Computed values

monoclinic Ba$_{4}$SnSiO$_{8}$ in Pm, No. 6 was studied in HISS, where its calculated direct gap E$_{g}$,dir equals 5.794 eV. Within HSE06, hexagonal Ba$_{2}$NiCuAs$_{2}$ in P$\bar{6}$m2, No. 187 is found to have a calculated band gap E$_{g}$ of 0.00 eV. Within HSE06, GeSn2 in P3m1 (+3% uniaxial strain along [0001]) is found to have an average DOS within approximately ±0.4 eV of the Fermi level of 0.089 states/eV per atom, a strain-induced change in total energy of 7.787 meV per atom and a σ$_{uniaxial}$ (tensile > 0) of 2.678 GPa. tetragonal ScIrGa$_{5}$ in P4/mmm, No. 123 was studied in MS1, where its average DOS within approximately ±0.2 eV of the Fermi level equals 0.291 states/eV per atom. Cs2AsCl5 in I4mm (on the lattice of Fr2AsCl5) was studied in TPSS, where its calculated direct gap E$_{g}$,dir equals 3.560 eV. Within HISS, orthorhombic ordered Zr$_{0.5}$Ti$_{0.5}$Ni$_{3}$ in Cmmm, No. 65 is found to have a cell volume per atom of 12.0 Å^3/atom. Zr3Ag2PdAl3 in P-62m was studied in HSE06, where its average DOS within approximately ±0.2 eV of the Fermi level equals 0.339 states/eV per atom. tetragonal InAlAsSb in P$\bar{4}$m2, No. 115 was studied in r2SCAN, where its ΔH$_{f}$ equals -0.34 eV/atom. alpha-Zn2V2O7 in C2/c was studied in r2SCAN (remark: without LO-TO splitting), where its ω$_{max}$(Γ) equals 980 1/cm. tetragonal TaVCo$_{2}$Sb$_{2}$ in P$\bar{4}$m2, No. 115 was studied in optB86b-vdW, where its average DOS within approximately ±0.2 eV of the Fermi level equals 0.852 states/eV per atom, its spin polarisation of the electronic states near the Fermi level equals 90.78 % and its max. atomic spin moment m$_{s}$ equals 1.757 μB. Within LDA, orthorhombic CuGeO$_{3}$ (remark: not the ground state) is found to have a max. atomic spin moment m$_{s}$ of 0.000 μB. Within r2SCAN-L, tetragonal TiNb$_{2}$Mn$_{3}$ in P4/mmm, No. 123 is found to have an average DOS within approximately ±0.2 eV of the Fermi level of 0.587 states/eV per atom, a spin polarisation of the electronic states near the Fermi level of -38.72 % and a max. atomic spin moment m$_{s}$ of 0.342 μB. Within r2SCAN, tetragonal Ge$_{6}$MoWCo$_{4}$ in I4/mmm, No. 139 (remark: without LO-TO splitting) is found to have an ω$_{max}$(Γ) of 233 1/cm. tetragonal ordered Cd$_{0.2}$Hg$_{0.8}$Se in I$\bar{4}$m2, No. 119 was studied in r2SCAN, where its lowest ω$_{opt}$(Γ) (< 0 if imaginary) equals 15.30 1/cm. trigonal SnGeSiO$_{6}$ in P312, No. 149 was studied in HSE06, where its ΔH$_{f}$ equals -2.03 eV/atom. rhombohedral InGa$_{4}$P$_{2}$Sb$_{3}$ in R3m, No. 160 (at 4 GPa) was studied in PBEsol, where its cell volume per atom equals 24.6 Å^3/atom. Within PBEsol, hexagonal MgRh$_{5}$ in P$\bar{6}$2m, No. 189 (-1% biaxial strain in the (0001) plane) is found to have an average DOS within approximately ±0.2 eV of the Fermi level of 1.206 states/eV per atom, a strain-induced change in total energy of 3.799 meV per atom and an average in-plane stress (tensile positive) of -4.361 GPa. Within PBEsol+U, monoclinic Gd$_{2}$Si$_{2}$O$_{7}$ in C2/m, No. 12 (remark: doubtful) is found to have a hole effective mass (harmonic mean over directions) of 2.335 m_0. Within SOGGA, AgAlS2 in R3m is found to have a cell volume per atom of 17.7 Å^3/atom. Measurements on AgAlS2 (P3m1) find a volume of 18.14 Å³/atom (diffraction). Within HSE06, orthorhombic Hf$_{2}$TiN in Immm, No. 71 is found to have a calculated band gap E$_{g}$ of 0.00 eV. rhombohedral In$_{2}$Al$_{2}$AsSb$_{3}$ in R3m, No. 160 (on the lattice of In2Al2PSb3) was studied in MACE-MPA-0 (machine-learned potential), where its lowest ω$_{opt}$(Γ) (< 0 if imaginary) equals 27.84 1/cm. Within PBEsol, rhombohedral Hf$_{2}$Co$_{3}$Al in R$\bar{3}$m, No. 166 is found to have a cell volume per atom of 13.7 Å^3/atom. HfSTe in C2/m was studied in HSE06, where its calculated band gap E$_{g}$ equals 0.00 eV. Within r2SCAN, orthorhombic AgAuCuVTe$_{4}$ in P222, No. 16 is found to have a unit-cell edge length a of 5.998 Å, a b of 6.144 Å, a lattice constant c of 6.405 Å, a density of 6.541 g cm⁻³ and a nearest-neighbor distance averaged over all atoms of 2.588 Å. Within HSE06, orthorhombic NbGa in Cmcm, No. 63 is found to have a cell volume per atom of 16.4 Å^3/atom. ScAlN2 in R-3m (-2.4% uniaxial strain along [11-20], other dimensions held) was studied in PET-OMAD-S (machine-learned potential), where its strain-induced change in total energy equals 8.408 meV per atom and its σ$_{uniaxial}$ (tensile > 0) equals -12.04 GPa. tetragonal MgZn$_{2}$Se$_{3}$ in I$\bar{4}$m2, No. 119 (-3% biaxial strain in the (001) plane) was studied in PBEsol (remark: without LO-TO splitting), where its ω$_{max}$(Γ) equals 338 1/cm. tetragonal In$_{2}$GaAlSb$_{4}$ in I$\bar{4}$, No. 82 was studied in PBEsol, where its cell volume per atom equals 31.6 Å^3/atom. Within CAM-B3LYP, B3 BeSe (-1.2% biaxial strain in the (111) plane) is found to have a lowest ω$_{opt}$(Γ) (< 0 if imaginary) of 513.4 1/cm. Within MS0, monoclinic La$_{3}$Tl$_{3}$Se$_{2}$STe$_{3}$ in Cm, No. 8 (remark: doubtful) is found to have an electron effective mass m* of 1.27 m_0. orthorhombic W$_{6}$B$_{3}$C in Amm2, No. 38 was studied in r2SCAN+SOC, where its cell volume per atom equals 11.4 Å^3/atom. delafossite CuInO2 in R-3m (+1.5% uniaxial strain along [11-20]) was studied in PBEsol (remark: without LO-TO splitting), where its ω$_{max}$(Γ) equals 654 1/cm. Measurements on unstrained CuInO2 (3-layer polytype, R-3m) find a highest zone-centre phonon of 678 cm⁻¹ (powder, Raman).